* C6H5ClN2 in P-1, #2: PET-MAD-S 1.6+D3(BJ) (machine-learned potential) volume 11 Å³ per atom [observed: volume = 12.61 Å³/atom (123 K, diffraction)]
* Zr8Co3Cu in C222, #21, (010) biaxial strain, ε_∥ = +1%, ε_⊥ = 0: vdW-DF2 calculated E_gap 0.0 eV